First-principles data

compound  space group  system  theory  remark  calculated bandgap energy [eV]  lab value
Mg2Zn3Te5  R3m  -  LAK  -  2.0  -
SnGeSb4Te8  R-3m, rhombohedral  P = 4.5 GPa  HSE  -  0.0  -
wurtzite magnesia  -  -  GW (G0W0 from PBEsol)  -  5.7  MgO (rock-salt, Fm-3m): band gap = 8.0 eV (approximate value)
tungsten trisulphide  Pm-3m, cubic  -  PBEsol+U  -  0.0  -
rhombohedral tungsten disulphide  -  P = 1.5 GPa  GW (G0W0 from PBEsol)  -  1.2  WS2 (3R, R3m) at ambient pressure: optical gap = 2.07 eV
Ni2In-type rubidium sulphide  P63/mmc, hexagonal  -  GGA-PBEsol  -  2.0  -
Mg2PI  P3m1  on the lattice of Mg2PBr  PBE+D3+SOC  -  2.1  -
PbBr2  R-3m  -  GW (G0W0 from PBEsol)  -  3.6  PbBr2 (Pnma): band gap = 4.23 eV (from exciton spectrum)
Mo2Se3Te  P3m1, trigonal  -  HSE06@PBE  -  1.0  Mo2Se3Te (alloy, P63/mmc): optical gap = 1.42 eV (1 layer, photoluminescence peak)
InGa3Al2N6  Cm  +1% biaxial strain in the (001) plane  r²SCAN  -  2.0  -
W3MoSe8  Pmm2, orthorhombic  under uniaxial strain of +3.6% in the [010] direction, other dimensions fixed  DFT-LDA  -  0.9  -
IrCo  R-3m  +1.6% uniaxial strain along [11-20], other dimensions held  GGA-PBE  not the ground state  0.0  -
rhombohedral perovskite lanthanum manganite  -  FM  HSE  -  0.0  LaMnO3 (orthorhombic perovskite, Pnma): band gap = 1.3 eV
dimagnesium carbide  Fm-3m, cubic  under uniaxial strain of -3.6% in the [001] direction, other dimensions fixed  GW (G0W0 from PBE)  -  1.1  -
GeSi3O8  Immm, orthorhombic  -3% axial strain in the [010] direction  r²SCAN+D3(BJ)  -  4.8  -
PtGe4Se2Te3  Cm, monoclinic  -  HSE  -  0.0  -